When ZrHg3 in #221 is calculated with DFT (PBEsol), the cell volume per atom is 20.9 Å^3/atom. Measurements on it find a volume of 20.79 Å³/atom (diffraction). We ran PET-OMat-S (machine-learned potential) on strontium disilicide in #164 and found that its cell volume per atom is 23.6 Å^3/atom. In the lab, SrSi2 (P4332) shows a volume of 23.26 Å³/atom (diffraction). We ran GFN1-xTB (tight binding) on Si2GeSn in Pmm2 and found that its cell volume per atom is 24.7 Å^3/atom. We ran DFT (PBE) on magnesium germanium nitride in #160 (+1.5% biaxial strain in the (0001) plane) and found that its cell volume per atom is 12.7 Å^3/atom. We ran r2SCAN meta-GGA on rorisite (CaFCl) in P4/nmm (-3% biaxial strain in the (001) plane) and found that its cell volume per atom is 17.0 Å^3/atom. Experimentally, unstrained CaFCl (P4/nmm) has a volume of 17.23 Å³/atom (diffraction). We ran PET-OMAD-S (machine-learned potential) on TaWC in #156 and found that its cell volume per atom is 12.9 Å^3/atom. We ran r2SCAN meta-GGA on rock-salt magnesium sulphide and found that its cell volume per atom is 17.5 Å^3/atom. As measured, it has a volume of 17.61 Å³/atom (diffraction). When hcp Mg in P63/mmc is calculated with PET-MAD-S 1.6 (machine-learned potential), the cell volume per atom is 22.8 Å^3/atom. As measured, it has a volume of 23.24 Å³/atom (diffraction). We ran PBE+D4 on aluminium nitride (+0.5% biaxial strain in the (0001) plane) and found that its cell volume per atom is 10.5 Å^3/atom. When unstrained AlN (P63mc) is measured, the volume is 10.43 Å³/atom (diffraction). We ran DFT (PBEsol) on TiLi2Al in Fm-3m and found that its cell volume per atom is 14.5 Å^3/atom. When antifluorite Mg2Ge in Fm-3m is calculated with DFT-LDA, the cell volume per atom is 20.8 Å^3/atom. When cubic K2SiF6 in Fm-3m is calculated with DFT (PBE), the cell volume per atom is 15.3 Å^3/atom. As measured, it has a volume of 14.47 Å³/atom (diffraction).